First-principles data

At the HSE06@PBE level, Al2Ga2InP5 [Cm, No. 8] (in the InGa2Al2As5 lattice) shows a calculated min. direct gap of 1.864 eV. At the SevenNet-l3i5 (machine-learned potential) level, ordered Ge0.25Si0.75 [R3m, No. 160] ((0001) biaxial strain, ε = -1.5%) (remark: without LO-TO splitting) shows a highest optical phonon frequency at Γ of 450 cm⁻¹. Measurements on Ge0.25Si0.75 (diamond-type random alloy, Fd-3m) find a highest zone-centre phonon of 502 cm⁻¹ (film, 300 K, Raman scattering). According to MS2, Pd [Fm-3m] has an average DOS within approximately ±0.2 eV of the Fermi level of 1.933 states/eV per atom, a ⟨vF⟩ of 3.085 10⁵ m/s, a GH of 42.28 GPa, a modulus of elasticity (Hill average) of 118.6 GPa, an elastic modulus C11 of 231.4 GPa and an elastic modulus C12 of 186.8 GPa. As measured, it has a shear modulus of 43 GPa (polycrystal), a Young's modulus of 113 GPa (polycrystal, 291 K, cast, static or longitudinal vibrations), a C11 of 234.1 GPa (0 K, low-temperature limit) and a C12 of 176 GPa (fcc, 298 K). According to optB88-vdW, ZnCd2MgTe4 [Cm, No. 8] has a directionally averaged hole effective mass (harmonic mean) of 0.212 mₑ.